Calculated properties

formula  symmetry  lab value  method  remark  maximum zone-center phonon frequency (no LO-TO splitting) [cm^-1]
MgO  Pm-3n  MgO (rocksalt, Fm-3m): highest zone-centre phonon 401 cm⁻¹ (powder, IR absorption)  PBEsol  without LO-TO splitting  686